VNbCSn (P-6m2) by rev-vdW-DF2 => computed band gap 0.00 eV
CdNbI<sub>4</sub> (C2/m), on the lattice of VCdI4 by DFT-LDA => density of states within about 0.2 eV of the Fermi level 1.018 states/eV per atom
ZrBaN<sub>2</sub> (I-42d) by SOGGA => formation energy -1.31 eV/atom
Zn<sub>2</sub>Cd<sub>6</sub>Se<sub>5</sub>Te<sub>3</sub> (P3m1) by Stillinger-Weber (force field) => lowest optical phonon at the zone centre (negative if imaginary) 21.61 cm⁻¹
Lu<sub>2</sub>OSeF<sub>2</sub> (R-3m), -2% biaxial strain in the (11-20) plane by DFT (PBEsol) => lowest optical phonon at the zone centre (negative if imaginary) 55.23 cm⁻¹, mean electronic relative permittivity 5.120, long-wavelength refractive index (mean over directions) 2.263
WLiRbO<sub>4</sub> (I-4), -3.6% uniaxial strain along [001], other dimensions held by r2SCAN meta-GGA => energy relative to the unstrained cell 2.419 meV/atom, uniaxial stress, positive in tension -1.245 GPa
NaC (P-62m) by DFT (PBEsol) (remark: without LO-TO splitting) => highest zone-center phonon frequency 1881 cm-1; vs measured: NaC (I41/acd): highest zone-centre phonon = 1845 cm⁻¹ (powder, Raman)
TiHf2Ga (P4/mmm) by HSE06 hybrid DFT => computed band gap 0.00 eV
RhPdYMg (F-43m) by DFT (PBEsol) => bulk modulus 111 GPa
SnIrTiLi (F-43m) by DFT-LDA => elastic constant C44 106.6 GPa, Poisson's ratio (Hill average) 0.304, longitudinal speed of sound in a polycrystal 5.239 km/s, transverse speed of sound in a polycrystal 2.782 km/s, elastic Debye temperature 375.9 K
K<sub>2</sub>S<sub>2</sub>O<sub>5</sub> (P2<sub>1</sub>/m) by r2SCAN meta-GGA => lowest optical phonon at the zone centre (negative if imaginary) 55.34 cm⁻¹
3R-TaS2 (R3m), -3% uniaxial strain along [0001] by optB88-vdW => lowest optical phonon at the zone centre (negative if imaginary) 225.3 cm⁻¹